Simulation summary

| Crystal | Space group | System | experiment | Functional | Remark | Result |
|---|---|---|---|---|---|---|
| Fe3Al | Fm-3m | - | ordered moment 2.18 μB (for Fe) | revTPSS | - | density of states within about 0.4 eV of the Fermi level 0.930 states/eV per atom; spin polarisation near the Fermi level -37.10 %; largest spin moment on one atom 2.340 μB |
| RbF2 | I4/mmm | - | - | PBEsol | doubtful: the average over energy may be far from the value at the Fermi level itself, and can even change the other way | density of states within about 0.4 eV of the Fermi level 0.843 states/eV per atom |
| WMo2Al | P42/mmc | - | - | vdW-DF2 | - | volume 16.3 Å³/atom |
| Eu-Ga-Al compound EuGa2Al2 | I4/mmm | neutral V_Al, 25-site supercell, all Δμ = 0 relative to the elemental phases | - | r²SCAN | doubtful: it includes the strain energy of another functional's geometry | formation energy 0.84 eV |
| lanthanum rhodium phosphide (LaRh2P2) | P4/nmm | (100) surface, 6.2-Å-thick slab | - | vdW-DF3-opt2 | - | calculated band gap 0.00 eV |
| lanthanum platinum palladium silicide (LaPt2PdSi2) | P-3m1 | (11-20) surface, 10.5-Å-thick slab | - | r²SCAN | - | mean distance to the nearest neighbour 2.567 Å; distance between the film's outermost nuclei 8.496 Å; shortest distance between two atoms 2.370 Å |
| V-W compound V2W | Fd-3m | - | - | HSE06 | - | density of states within about 0.4 eV of the Fermi level 0.418 states/eV per atom |
| Zn6Cd6S9TeSe2 | P31m | - | - | Stillinger-Weber (force field) | - | transverse speed of sound in a polycrystal 2.774 km/s; elastic Debye temperature 321.8 K |
| Ti-W-Cr compound Ti2WCr3 | P4/mmm | - | - | rev-vdW-DF2 | - | density of states within about 0.4 eV of the Fermi level 1.316 states/eV per atom; spin polarisation near the Fermi level -16.43 %; largest spin moment on one atom 1.318 μB |
| MnAl | I41/amd | - | MnAl (phase not stated): formation enthalpy -43.4 kJ/mol | MS1 | doubtful: it includes the strain energy of another functional's geometry | formation energy -0.24 eV/atom |
| Ta-W compound TaW3 | Immm | - | - | r²SCAN | - | formation energy -0.09 eV/atom |
| Fe3B | Pnma | (010) surface, 6.5 Å film | - | HSE12s | - | magnetic moment 2.22 μB/atom |
| alpha-Cr(311) surface | - | 3.8-Å-thick slab | - | HLE17 | doubtful: the run may have ended in a false, metastable or unconverged electronic or spin state | density of states within about 0.2 eV of the Fermi level 0.624 states/eV per atom; spin polarisation near the Fermi level -10.04 %; largest spin moment on one atom 4.589 μB |
| Sc2SiSe(10-10) surface | R-3m | 10.9-Å-thick slab | - | LDA | doubtful: it includes the strain energy of another functional's geometry | surface energy 1.77 J/m2 |
| PbCd3Se2Te2 | Amm2 | (010) surface, 15.1 Å film | - | PBEsol | - | surface energy 0.16 J/m2 |
| SrTeO4 | I41/a | neutral O_i, 24-site supercell, all Δμ = 0 relative to the elemental phases | - | MACE-MPA-0 (machine-learned potential) | - | formation energy 1.18 eV |
| monoclinic Sr2SiO4 | - | Rh_Sr (17-fold site), on 1 of 8 sublattice sites | - | PBEsol+SOC | - | net spin moment of the cell 2.983 μB; largest spin moment on one atom 2.150 μB; largest orbital moment on one atom, in size 0.394 μB |
| Y4AlSe2 | P21/m | neutral Y vacancy (next to 2 Al and 2 Se), 28-atom cell | - | r²SCAN | - | mean outward shift of the defect site's first shell of neighbours -0.160 Å; largest shift of a host atom 0.234 Å |
| SnCaGe3O9 | C2 | - | - | HSE06 | - | density 4.729 g/cm³; mean distance to the nearest neighbour 1.814 Å; lattice constant a 7.362 Å; lattice constant b 11.32 Å; lattice constant c 4.931 Å; β of the conventional cell 117.2 ° |
| Y-Zn-Ga compound Y3Zn2Ga | P4/mmm | (110) surface, 5.0-Å-thick slab | - | WC | - | work function 2.83 eV |
| Mg2CoSn | P63/mmc | (11-20) surface, 8.8 Å film | - | PBEsol | - | density of states within about 0.2 eV of the Fermi level 0.826 states/eV per atom |
| ordered In0.125Ga0.625Al0.25Sb | P1 | neutral Ga_Al (site 1 of 2), 32-atom supercell | - | vdW-DF3-opt2 | - | calculated gap between filled and empty levels 0.000 eV |
| MgAg2GeO4 | I-4 | (100) surface, 12.5 Å film | - | HSE06 | - | calculated band gap 1.75 eV |
| tetragonal HfSrO3 | I4/mcm | Zr_Hf, on 1 of 8 sublattice sites | - | r²SCAN | - | lattice constant a 5.746 Å; lattice constant c 8.302 Å; mean distance from the doped site to its 6 nearest neighbours 2.089 Å; change in volume per atom 0.228 % |
| Mg6RhAg2 | P-3m1 | neutral Rh-on-Ag antisite, 36-atom cell, from the pure elements | - | HSE06 | doubtful: it includes the strain energy of another functional's geometry | formation energy -1.11 eV |
| zircon VScO4 | - | Pt_Sc, on 1 of 6 sublattice sites | undoped VScO4 (I41/amd): optical gap 3.49 eV (77 K, lowest band of the luminescence excitation spectrum) | PBEsol0 | - | calculated widest gap near the Fermi level 3.140 eV; calculated gap between filled and empty levels 3.140 eV; net spin moment of the cell 1 μB; largest spin moment on one atom 0.581 μB |
| Mg2Sc2MnS6 | - | (110) film, about 10 Å thick (on the ordered crystal's own axes), with Se for the outermost S | - | HISS | - | electron affinity 3.59 eV |
| SnZrS3Te | P3m1 | - | - | rVV10 | - | density of states within about 0.4 eV of the Fermi level 0.178 states/eV per atom |
| RbAu3Si | R3 | neutral Kr interstitial, 35-atom cell, from the pure elements | - | PBEsol | - | formation energy 2.82 eV |
| beryllium zinc selenide (BeZn3Se4) | I-42m | (100) surface, 13.8-Å-thick slab | - | TASK | - | calculated band gap 2.09 eV |
| manganese rhodium selenide (MnRh5Se8) | I-4m2 | S_Se (next to 4 Rh), on 1 of 16 sublattice sites | - | PBEsol | - | density of states within about 0.4 eV of the Fermi level 0.511 states/eV per atom; spin polarisation near the Fermi level 8.73 %; net spin moment of the cell 4.444 μB; largest spin moment on one atom 3.203 μB |
| SnZrHfS2Se4 | Cm | - | - | r²SCAN+D3(BJ) | doubtful | electron effective mass 0.46 m_e |